Computed values

compound  symmetry  case  method  result  measured
rhombohedral Au1 Ba2 N1  R3̄m  -  r2SCAN  Hill shear modulus 17.83 GPa; VRH Young's modulus 46.63 GPa; single-crystal elastic constant C11 58.19 GPa; single-crystal elastic constant C12 29.88 GPa; single-crystal elastic constant C13 27.88 GPa  -
trigonal Se3 Sn5 Te3 Zn1  P3m1  -  PBEsol  heat of formation -0.2 eV atom⁻¹  -
H2Zn2O3  P-3m1  -  r2SCAN+D3(BJ)  atomic volume 9 Å³/atom  -
NiAs-type IrSn  -  -  LDA  computed energy gap 0.0 eV  -
rhombohedral Bi1 Cu1 In2  R3m  pressure: 3 GPa  HSE06  computed energy gap 0.0 eV  -
Zr4CdC2As  P-6m2  -  SevenNet-0 (machine-learned potential)  atomic volume 18 Å³/atom  -
trigonal Mn1 Se1  P3̄m1  biaxial ε∥ = -1%, (0001) plane  HSE06  magnetic moment 0.0 μB/atom  -
MnAu5Ag2  I4/mmm  -  PBEsol  single-crystal elastic constant C11 179.9 GPa; single-crystal elastic constant C12 135.8 GPa; single-crystal elastic constant C13 137.7 GPa; single-crystal elastic constant C33 182.2 GPa; single-crystal elastic constant C44 56.30 GPa; Poisson's ratio from the Hill-averaged bulk and shear moduli 0.388  -
rhombohedral O6 Si2 Sr1 Zn1  R3̄  -  MACE-MPA-0 (machine-learned potential)  incompressibility 124 GPa  -
α-N  Pa-3  started as P213  GW (G₀W₀@HSE06)  computed minimum direct band gap 14.18 eV  N2 (Pa-3): optical gap 8.5 eV (film, 6 K, VUV absorption)
rhombohedral C1 Si1 Ti1 W1  R3m  -  PET-MAD-S 1.6 (machine-learned potential)  atomic volume 13 Å³/atom  -
cubic Be3 Hg1 Se4  P4̄3m  -  HSE06  heat of formation -0.7 eV atom⁻¹  -
FePt3Co8  P2/m  -  EAM (force field)  frequency of the lowest Γ-point optical mode (negative values denote imaginary frequencies) 56.94 cm⁻¹  -
orthorhombic Eu2 Se1 Sn1 Te2  Immm  -  PBEsol  magnetic moment 2.3 μB/atom  -
Ba2Pt3AgSn4  P-4m2  -  PBEsol  heat of formation -0.7 eV atom⁻¹  -
In4BP5  R3m  -  r2SCAN+SOC  heat of formation -0.1 eV atom⁻¹  -